formula  space group  system  theory  remark  result  experiment
GaAl$_{2}$N$_{3}$  I4/mmm  -  PBEsol  -  a 2.906 angstrom; c-axis lattice parameter 12.35 angstrom; density 5.277 g cm⁻³; average nearest-neighbor distance 2.028 angstrom; distance from gallium to the closest atom in its first coordination shell 2.055 angstrom; first-shell Ga bond distance (max.) 2.091 angstrom  -
Ti2CSn MAX phase  P63/mmc  -  r2SCAN  -  mean density of states in a window of roughly ±0.2 eV centred on E$_{F}$ 0.435 states/eV per atom  -
ZnCu2Ge  Fm-3m  -  r2SCAN  -  formation enthalpy 0.13 eV/atom  -
Nb  -  -  LAK  -  mean density of states in a window of roughly ±0.2 eV centred on E$_{F}$ 1.523 states/eV per atom; average electron speed at the Fermi level 5.473 10⁵ m/s; intraband plasma frequency ω$_{p}$ (isotropic average) 8.542 eV; ρ × λ (directional average) 4.279 10⁻¹⁶ Ω m²  plasma energy 7.91 eV (from infrared Drude fit, optical), product of resistivity and mean free path 3.72 10⁻¹⁶ Ω m² (the material constant of Mayadas et al.)
Nb$_{3}$ZrN$_{4}$  P$\bar{6}$m2  -  r2SCAN  -  min. optical phonon freq. at Γ (imag. as negative) 115.5 cm-1  -
Sc$_{3}$InB  Pm$\bar{3}$m  keeping the Sc$_{3}$InN lattice  PET-OMat-S (machine-learned potential)  without LO-TO splitting  maximum zone-center phonon frequency (no LO-TO splitting) 505 cm-1  -
L12 ScAl3  Pm-3m  -  PBEsol  without LO-TO splitting  maximum zone-center phonon frequency (no LO-TO splitting) 338 cm-1  -
ScCuAs2  P4/nmm  -  PET-OMAD-S (machine-learned potential)  -  bulk elastic modulus 99 GPa  -
KZnAs  P6$_{3}$/mmc  -  PBEsol  -  a 4.197 angstrom; c-axis lattice parameter 10.16 angstrom; density 3.844 g cm⁻³; average nearest-neighbor distance 2.786 angstrom; distance from arsenic to the closest atom in its first coordination shell 2.423 angstrom; first-shell As bond distance (max.) 2.423 angstrom  a = 4.23, c = 10.234 Å (diffraction)
nitratine (NaNO$_{3}$)  -  at 2.5 gigapascals  SCAN  -  electron effective mass m* 2.64 m_e  -
ScGaAlN3  P3m1  -  PBEsol  -  orientationally averaged effective hole mass (harmonic average) 0.678 m_e; shear modulus (VRH average) 142.5 GPa; VRH Young's modulus 354.7 GPa; stiffness matrix element C11 469.2 GPa; stiffness matrix element C12 131.7 GPa  -
MgCdSe$_{2}$  P$\bar{4}$m2  -  PET-MAD-S 1.6 (machine-learned potential)  -  mean atomic volume 27.5 Å3/atom  -
CdZnSe$_{2}$  P$\bar{4}$m2  -  PBEsol  -  min. optical phonon freq. at Γ (imag. as negative) 52.52 cm-1; average lattice thermal conductivity at 300 K 7.240 W/(m K); κ$_{ph}$(300 K) perpendicular to the c axis 7.379 W/(m K); κ$_{ph}$ ∥ c at 300 K 6.962 W/(m K); orientation-averaged phonon thermal conductivity at 300 K for isotopically pure material 7.413 W/(m K)  -
cubic SrF$_{2}$  Fm$\bar{3}$m  -  PBEsol+D3(BJ)  -  orientationally averaged effective hole mass (harmonic average) 2.116 m_e  -
Na3YLu2S6  C2/m  -  PBEsol  -  density 4.513 g cm⁻³; average nearest-neighbor distance 2.723 angstrom; a 6.720 angstrom; unit-cell edge length b 11.64 angstrom; c-axis lattice parameter 6.958 angstrom; conventional unit cell angle β 108.8 °  -
ZrTiO4  I-4m2  -  rigid-ion Morse (force field)  -  mean atomic volume 12.9 Å3/atom  -
fluorite-type PtGa$_{2}$  -  -2% isotropic strain within the (110) plane  PBEsol  -  λ 0.686; electron mean free path (EMFP) at 300 K 7.554 nm  -
HfMoCO  P3m1  -  PET-OMAD-S (machine-learned potential)  -  shear modulus (VRH average) 98.41 GPa; VRH Young's modulus 260.1 GPa; stiffness matrix element C11 407.9 GPa; stiffness matrix element C12 120.4 GPa; stiffness matrix element C13 164.9 GPa; stiffness matrix element C33 482.6 GPa  -
cristobalite-type BAsO$_{4}$  -  at 9 gigapascals  r2SCAN  -  a 4.194 angstrom; c-axis lattice parameter 6.862 angstrom; density 4.120 g cm⁻³; average nearest-neighbor distance 1.497 angstrom; distance from boron to the closest atom in its first coordination shell 1.459 angstrom; first-shell B bond distance (max.) 1.459 angstrom  BAsO4 (I-4) at ambient pressure: a = 4.458, c = 6.796 Å; BAsO4 (tetragonal, I-4) at ambient pressure: density 3.64 g/cm³ (298 K)
MgZnSe$_{2}$  P3m1  -  PW91  -  electron effective mass m* 0.13 m_e  -
ZrTiN  Pmn2$_{1}$  -  PBEsol  -  longitudinal sound speed in the polycrystalline material 7.438 km/s; S-wave velocity of the polycrystalline material 4.149 km/s; Debye temperature derived from elastic moduli 572.3 K  -
Mg4AgAu3  Im-3m  -  PET-OMAD-S (machine-learned potential)  -  shear modulus (VRH average) 31.36 GPa; VRH Young's modulus 83.34 GPa; largest normal-mode wavenumber at the simulation cell's Brillouin-zone center 262.5 cm-1; formation energy referenced to the Pm$\bar{3}$m phases of MgAg and MgAu -5.859 meV per atom; VRH Poisson's ratio 0.329; longitudinal sound speed in the polycrystalline material 3.587 km/s  -
Nb$_{2}$AsC MAX phase  -  -  PBEsol  -  mean density of states in a window of roughly ±0.2 eV centred on E$_{F}$ 0.363 states/eV per atom  -
rock-salt NaF  -  at 1.5 gigapascals  GW (G₀W₀@PBEsol)  -  theoretical band gap E$_{g}$ 10.83 eV  NaF (Fm-3m) at ambient pressure: band gap 11.5 eV
Li$_{2}$PdGa  F$\bar{4}$3m  -  PBEsol  -  stiffness matrix element C44 57.52 GPa; VRH Poisson's ratio 0.320  -
Zr3TiC4  Pm-3m  -  PBEsol  -  formation enthalpy -0.86 eV/atom  -
Al2AsSb  P-4m2  -  PBEsol+SOC  without LO-TO splitting  maximum zone-center phonon frequency (no LO-TO splitting) 355 cm-1  -
ScAlN2  P4/mmm  -0.5% uniaxial strain along [110]  GLLB-SC  -  electron effective mass m* 0.35 m_e  -
Ga$_{2}$AlBN$_{4}$  P$\bar{4}$2m  -  PET-OMat-S+D3(BJ) (machine-learned potential)  -  shear modulus (VRH average) 141.2 GPa; VRH Young's modulus 348.7 GPa; stiffness matrix element C11 358.2 GPa; stiffness matrix element C12 149.6 GPa; stiffness matrix element C13 157.9 GPa; stiffness matrix element C33 322.0 GPa  -
K2NiF4-type K$_{2}$ZnF$_{4}$  -  -  PBEsol  -  mean atomic volume 15.4 Å3/atom  volume 15.42 Å³/atom (diffraction)
wurtzite MgSe  -  +2% biaxial strain in (0001), no Poisson relaxation  PBE0@PBE  -  theoretical smallest direct gap 3.994 eV  unstrained MgSe (zinc blende, F-43m): band gap 4.05 eV (300 K)
Ga$_{2}$NAs  P$\bar{4}$m2  -  PBEsol  -  bulk elastic modulus 105 GPa  -